First-principles data

## FeCo4Pd in P6/mmm
HSE06 results
net spin moment: 1.86 μ_B/atom

## Cr3NiP4 in Cm
r²SCAN results
net spin moment: 0.51 μ_B/atom

## Gd3Fe3AlGa2 in Amm2
r²SCAN results
net spin moment: 3.04 μ_B/atom

## RbTiBr3 in P63/mmc
r2SCAN+SOC results
net spin moment: 0.28 μ_B/atom

## Y6FeO12 in R-3
r²SCAN results
net spin moment: 0.21 μ_B/atom

## MnIrCoAl in P4222
PBEsol results
net spin moment: 1.01 μ_B/atom

## FeCoPt in P63/mmc, at 4.5 GPa
LDA results
net spin moment: 1.59 μ_B/atom

## Co5Ru4 in I4/mmm
rSCAN results
net spin moment: 1.34 μ_B/atom

## L12 CoPt3, ε_biax = +2% in the (110) plane, all other strains zero
PBEsol results
net spin moment: 0.77 μ_B/atom
experiment: unstrained Co0.25Pt0.75 (Pm-3m): saturation moment per atom 0.61 μB

## Co3PtAl4 in Im-3m
MS-B86bl results
net spin moment: 0.23 μ_B/atom

## Ti5MoCu4 in P4/mmm
vdW-DF-C09 results
net spin moment: 0.22 μ_B/atom

## UAg2Si2 in I4/mmm
LDA results
net spin moment: 0.00 μ_B/atom